First-principles data

Cd8Se3Te5 in Pm (Pm order with 50% unlike pairs) was studied in LDA, where its average volume per atom equals 30.8 Å^3/atom.
Within PET-OMat-S (machine-learned potential), Ba2LaSbO6 in R-3 (-1% biaxial strain in the (0001) plane) is found to have an average volume per atom of 16.5 Å^3/atom.
Within GW (G₀W₀@PBE), tetragonal BaTiO3 in P4mm (+0.75% biaxial strain in the (001) plane) is found to have a theoretical Eg (direct) of 3.788 eV. In experiments on unstrained BaTiO3 (tetragonal, P4mm), the smallest direct gap is 3.13 eV (single crystal, 298 K, from k^2 extrapolation, optical absorption edge).
CaZrPd4Bi2 in R-3m (at 2 GPa) was studied in PBEsol, where its volume change equals -2.163 %.
Within PBEsol+U, ordered Mg0.5Zn0.5Se in P3m1, #156 is found to have a harmonic mean of the directional hole effective masses of 0.344 m_0.
Within HSE06@PBE, orthorhombic NaOH is found to have a theoretical Eg (direct) of 4.537 eV.
Within PBE+D3(BJ), VS2 in P-3m1 is found to have a ρ of 3.990 g/cm³, a nearest-neighbor distance averaged over all atoms of 2.332 Å, a lattice constant a of 3.139 Å, a lattice constant c of 5.613 Å and an average V-site bond length (6 nearest neighbors) of 2.332 Å. Experiment gives it a = 3.29, c = 5.66 Å (octahedral, metal-rich sample).
Within r²SCAN, Au3CuSn4 in P2/m, #10 (-3% uniaxial strain along [001]) is found to have a maximum first-shell bond length around tin of 2.956 Å and an average lateral strain of 1.065 %.
Within PBE, beta-NaS (-1% uniaxial strain along [0001]) (remark: without LO-TO splitting) is found to have a highest optical phonon frequency at Γ of 435 cm⁻¹. Experiment gives unstrained NaS (P63/mmc) a highest zone-centre phonon of 450 cm⁻¹ (powder, Raman).
ordered Mg0.4Zn0.6O in R3m, #160 (-3% biaxial strain in the (10-10) plane) was studied in MACE-MPA-0 (machine-learned potential), where its energy difference ΔE with respect to the unstrained lattice equals 13.12 meV atom⁻¹ and its direction-averaged in-plane stress σip (positive for tension) equals -5.587 GPa.
MnNbAs2 in P-3m1, #164 (+2% biaxial strain in the (0001) plane, other dimensions held) was studied in PBEsol, where its net magnetic moment μ equals 0.58 μ_B/atom.
YSc2N3 in P-3m1 was studied in PBEsol (remark: without LO-TO splitting), where its highest optical phonon frequency at Γ equals 615 cm⁻¹.
Within PBEsol, Ga5AlP6 in Cm (+3% biaxial strain in the (001) plane) is found to have a lattice constant a of 14.71 Å, a cell parameter along the b axis of 3.954 Å, a lattice constant c of 8.982 Å, a ρ of 3.718 g/cm³, a nearest-neighbor distance averaged over all atoms of 2.368 Å and a min. Ga–1NN distance of 2.353 Å.
ScGaAs2 in P3m1, #156 was studied in PW91, where its formation energy equals -0.61 eV/atom.
Within PBEsol, ordered Ga0.5Al0.5Sb in P-4m2, #115 is found to have a vt (polycrystal) of 2.480 km s⁻¹ and a ΘD (elastic) of 267.3 K.
Within MACE-MPA-0 (machine-learned potential), ordered Ta0.6Nb0.4C in C2/m, #12 is found to have a formation energy of -0.61 eV/atom.
ordered ScIn0.5Ga0.5O3 in R3, #146 (+2% biaxial strain in the (11-20) plane) was studied in PBEsol, where its average volume per atom equals 11.6 Å^3/atom.
Within revTPSS, AgTaO3 in R-3c, #167 (+1.5% uniaxial strain along [0001], other dimensions held) is found to have a harmonic mean of the directional hole effective masses of 1.619 m_0, an energy difference ΔE with respect to the unstrained lattice of 1.818 meV atom⁻¹ and an applied uniaxial stress (σ > 0 for tension) of 3.909 GPa.
Within PBE, Ti2NbTa2C5 in R3m, #160 (+0.5% biaxial strain in the (10-10) plane) is found to have a lattice constant a of 3.131 Å, a lattice constant c of 38.46 Å, a ρ of 9.279 g/cm³, a nearest-neighbor distance averaged over all atoms of 2.207 Å, a min. Ti–1NN distance of 2.182 Å and a maximum first-shell bond length around titanium of 2.220 Å.
GeHfO3 in I4/m, #87 (at 0.5 GPa) was studied in HSE06@PBE, where its theoretical energy band gap equals 3.22 eV.
LiHgPO4 in Pnma, #62 was studied in PBEsol, where its ρ equals 5.939 g/cm³, its nearest-neighbor distance averaged over all atoms equals 1.731 Å, its lattice constant a equals 10.99 Å, its cell parameter along the b axis equals 6.404 Å, its lattice constant c equals 4.805 Å and its average Hg-site bond length (6 nearest neighbors) equals 2.369 Å.
Within rVV10, GeBi3InTe7 in P3m1 (at 2 GPa) is found to have an average volume per atom of 32.4 Å^3/atom.
ordered Zr0.5Ti0.5Si in Pmc21, #26 (+1% uniaxial strain along [001]) was studied in PBEsol, where its maximum first-shell bond length around silicon equals 2.868 Å and its average lateral strain equals -0.274 %.
CaCdO2 in P4/mmm was studied in LDA, where its theoretical energy band gap equals 0.43 eV. When Cd0.5Ca0.5O (alloy, Fm-3m) is measured, the optical gap is 2.83 eV.
Se3Cl2 in P21/c, #14 (+2.4% uniaxial strain along [100]) was studied in HSE06@PBE, where its theoretical energy band gap equals 2.37 eV.
Ta3Cu in Pm-3m was studied in EAM (force field), where its average volume per atom equals 15.5 Å^3/atom.
Within PBEsol, EuSrTi2O6 in I-42m, #121 (+2% biaxial strain in the (100) plane) (remark: doubtful) is found to have a DOS within ~0.2 eV of EF of 0.603 states/eV per atom and a DOS spin polarization near EF of 68.48 %.
Within PBE, HfZr2TiO8 in P-42m (+1.5% biaxial strain in the (001) plane, other dimensions held) is found to have a nearest-neighbor distance averaged over all atoms of 2.010 Å, a min. Ti–1NN distance of 1.877 Å and a maximum first-shell bond length around titanium of 1.877 Å.
HfCoNiSi2 in I-4m2, #119 (+2.4% biaxial strain in the (001) plane) was studied in PBE, where its DOS within ~0.2 eV of EF equals 0.824 states/eV per atom.
TlHg3 in Pm-3m, #221 (on the lattice of MgHg3) was studied in r²SCAN+rVV10, where its DOS within ~0.2 eV of EF equals 0.246 states/eV per atom.
Sn2FeNbO6 in P4/mmm, #123 was studied in LDA, where its average volume per atom equals 11.8 Å^3/atom.
PbGe3O8 in Immm, #71 was studied in SevenNet-0 (machine-learned potential), where its formation energy equals -1.37 eV/atom.